We ran GGA-PBEsol on GaAl3PAs3 in Amm2 (-3% biaxial strain in the (001) plane) (remark: without LO-TO splitting) and found that its highest phonon wavenumber at q = 0 (without LO–TO splitting) is 419 cm-1.

Experiment gives HfNCl (R-3m) a smallest direct gap of 4.0 eV (powder, optical spectroscopy). We ran HSE on HfNCl in R-3m and found that its calculated minimum direct band gap is 3.605 eV.